Si5C4Ge [Cm] by PBEsol → mean atomic volume 12.0 Å3/atom
Zn<sub>7</sub>HgSe<sub>6</sub>Te<sub>2</sub> [Amm2] by PBEsol → mean atomic volume 24.4 Å3/atom
GaAl<sub>5</sub>P<sub>6</sub> [Cm] by PBEsol → mean atomic volume 20.4 Å3/atom
SnSi<sub>5</sub> [P3m1] by PET-MAD-S 1.6 (machine-learned potential) → mean atomic volume 22.4 Å3/atom
CoNiCu [Cm], under uniaxial strain of -2% in the [010] direction by MACE-MPA-0 (machine-learned potential) → mean atomic volume 11.2 Å3/atom
Ti<sub>5</sub>Te<sub>4</sub> [I4/m] by PBEsol → mean atomic volume 20.6 Å3/atom [expt.: volume 21.65 Å³/atom (diffraction)]
Hf<sub>2</sub>W<sub>2</sub>C<sub>3</sub> [R-3m], under uniaxial strain of +1% in the [0001] direction by PET-OMat-S (machine-learned potential) → mean atomic volume 12.8 Å3/atom
body-centered cubic Sn by PBE+D2 → mean atomic volume 27.5 Å3/atom [expt.: Sn (I41/amd): volume 27.06 Å³/atom (298 K, diffraction)]
TaMoN<sub>2</sub> [P3m1] by PET-OMAD-S (machine-learned potential) → mean atomic volume 10.2 Å3/atom
tetragonal TaRu, under 3 GPa by PBEsol → mean atomic volume 15.3 Å3/atom [expt.: TaRu (P4/mmm) at ambient pressure: volume 15.79 Å³/atom (diffraction)]
Pb<sub>2</sub>ZrHfO<sub>6</sub> [Pmm2], (001) biaxial strain, ε = +1% by r²SCAN → mean atomic volume 14.5 Å3/atom
beta-brass (ZnCu) by PBEsol → mean atomic volume 12.3 Å3/atom [expt.: volume 12.77 Å³/atom (diffraction)]